TiSb2 (I4/mcm) by vdW-DF2 => atomic volume 25 Å³ per atom; vs measured: volume 21.42 Å³/atom (293 K, diffraction)
Pb (I41/amd) by PBEsol => atomic volume 31 Å³ per atom; vs measured: Pb (Fm-3m): volume 30.33 Å³/atom (diffraction)
ordered Ba0.5Sr0.5F2 (P4/mmm) by PBE => atomic volume 19 Å³ per atom
inverse perovskite La3InN by PBEsol => calculated band gap 0.0 eV
HfOs (Pm-3m) by revTPSS => formation enthalpy -0.7 eV atom⁻¹; vs measured: formation enthalpy -93.4 kJ/mol
Pd2In3 (P-3m1) by MACE-MPA-0 (machine-learned potential) => formation enthalpy -0.5 eV atom⁻¹; vs measured: formation enthalpy -276.2 kJ/mol (powder, 320 K, liquid-tin solution calorimetry)
NaTl-type LiCd by PBEsol (remark: doubtful) => λe-ph 0.382
NaI (Fm-3m) by PBEsol => bulk modulus B0 17 GPa; vs measured: bulk modulus 15 GPa (shock wave)